1. tetragonal CuAlSnSe4 (I-4), +1% (001) biaxial strain: DD-RSH-CAM calculated minimum direct energy gap 2.191 eV
2. monoclinic CsNaPdO2 (C2/m): HISS average volume per atom 19.2 Å^3/atom
3. monoclinic La2Rh2Ag (P2/m): HSE06 average volume per atom 23.7 Å^3/atom
4. tetragonal TaTiGe (I4/mmm): vdW-DF2 (remark: doubtful: it includes the strain energy of another functional's geometry) E_form -0.16 eV per atom
5. monteponite (CdO), -2.25% (110) biaxial strain: rev-vdW-DF2 (remark: without LO-TO splitting) highest optical phonon frequency at Γ 319 cm-1 [measured: unstrained CdO (rocksalt, Fm-3m): highest zone-centre phonon 262 cm⁻¹ (infrared measurements)]
6. rhombohedral Mg2HgZn2Te5 (R3m), at 0.5 GPa: HSE06 calculated minimum direct energy gap 1.469 eV
7. Ru2NiAl3 (P-3m1): PET-OMat-S (machine-learned potential) (remark: without LO-TO splitting) highest optical phonon frequency at Γ 345 cm-1
8. hexagonal MnNi5 (P-6m2): r²SCAN lowest ω_opt(Γ) (< 0 if imaginary) 62.79 cm-1
9. trigonal Ti2RhAl3 (P3m1): r²SCAN density 4.883 g/cm³, mean nearest-neighbor separation 2.675 Å, unit-cell edge length a 2.898 Å, lattice constant c 13.07 Å, ⟨d⟩ from the Rh site to its 12 NNs 2.725 Å
10. hexagonal TiVC2 (P-6m2): PET-OMAD-S (machine-learned potential) E_form -0.49 eV per atom
11. tetragonal RuSi (P4/nmm): MS2 average volume per atom 13.1 Å^3/atom
12. tetragonal Zr2InAlC (P4/mmm): PBEsol E_form -0.40 eV per atom